Simulation summary

At the r2SCAN+D3(BJ) level, a two-dimensional structure of Cd<sub>2</sub>ZnCl<sub>6</sub> shows an electron affinity of 3.08 eV.
According to PET-OMat-S (machine-learned potential), AgCrTe<sub>2</sub> (space group No. 164) has an elastic constant C44 of 11.54 GPa, a Poisson's ratio (Hill average) of 0.382, a longitudinal speed of sound in a polycrystal of 3.276 km/s, a transverse speed of sound in a polycrystal of 1.434 km/s and an elastic Debye temperature of 167.0 K.
According to PBEsol, WNi<sub>2</sub>Al (space group No. 225) (at 8 GPa) has a density of states within about 0.2 eV of the Fermi level of 0.626 states/eV per atom.
At the HSE06@PBE level, Sr<sub>2</sub>MgWO<sub>6</sub> (strontium magnesium tungstate) (space group No. 87) (at 10 GPa) shows a computed band gap of 4.86 eV. Experiment gives Sr2MgWO6 (I4/m) at ambient pressure an optical gap of 3.6 eV (onset of absorption, approximate).
At the r²SCAN level, Ba<sub>2</sub>TiTaO<sub>6</sub> (space group No. 123) (-0.75% biaxial strain in the (001) plane) shows a density of states within about 0.2 eV of the Fermi level of 0.237 states/eV per atom.
At the HSE06+D3(BJ) level, SrIBr (strontium bromide iodide) (space group No. 129) (at 1 GPa) shows a computed band gap of 4.10 eV. Experiment gives SrIBr (Pnma) at ambient pressure an optical gap of 5.7 eV (78 K).
At the PBEsol level, NiAs-type IrSn (space group No. 194) shows a computed band gap of 0.00 eV.
At the LDA level, YScAs<sub>2</sub> (space group No. 123) shows a lowest optical phonon at the zone centre (negative if imaginary) of 100.9 cm⁻¹.
According to r²SCAN, K<sub>4</sub>V<sub>5</sub>O<sub>12</sub> (space group No. 164) has a magnetic moment of 0.24 μB/atom.
According to LDA, K<sub>2</sub>CaC<sub>2</sub>O<sub>6</sub> (space group No. 166) (-1.5% biaxial strain in the (0001) plane, other dimensions held) has a hole mass (harmonic mean over directions) of 1.917 m_e, an energy relative to the unstrained cell of 3.699 meV/atom and a mean in-plane stress, positive in tension of -3.174 GPa.
At the LDA level, CdSiAs<sub>2</sub> (cadmium silicon arsenide) (space group No. 156) (at 2 GPa) shows a lattice constant a of 3.959 Å, a lattice constant c of 6.729 Å, a density of 5.278 g/cm³ and a mean distance to the nearest neighbour of 2.369 Å. Measurements on CdSiAs2 (chalcopyrite, I-42d) at ambient pressure find a density of 5.117 g/cm³ (X-ray).
According to optB88-vdW, MoSTe (space group No. 160) has a formation energy of -0.58 eV/atom.